PET-OMat-S (machine-learned potential) gives TiTaNb2W4 (C2/m) a bulk modulus K of 219 GPa.

evGW0@PBEsol gives t-ZrO2 (-1% biaxial strain in the (100) plane) a theoretical minimum direct band gap of 6.022 eV. In the lab, ZrO2 (tetragonal, P42/nmc) shows a smallest direct gap of 5.87 eV (film, nanostructure, 5 nm layers in Al2O3 nanolaminate, Al2O3 absorption subtracted, optical transmission and reflection).

OFR2 gives tetragonal LaVO4 a cell volume per atom of 14.9 Å^3/atom. Experiment gives LaVO4 (P21/c) a volume of 13.91 Å³/atom (diffraction).

LDA predicts that Ba2MgSeO6 (Fm-3m) (on the lattice of Ba2MgTeO6) has a theoretical minimum direct band gap of 0.619 eV.

r²SCAN+D4 predicts that ZnCdP4 (Pc) (+1.5% shear strain between [010] and [001]) has a theoretical minimum direct band gap of 1.922 eV.

PBEsol gives BeZnSi2P4 (I-4) (remark: doubtful) an average electron effective mass of 0.31 mₑ.

LDA gives In5NP4 (Imm2) a theoretical band gap Eg of 0.00 eV.

optPBE-vdW predicts that RbAlAsH (P3m1) has a cell volume per atom of 23.6 Å^3/atom.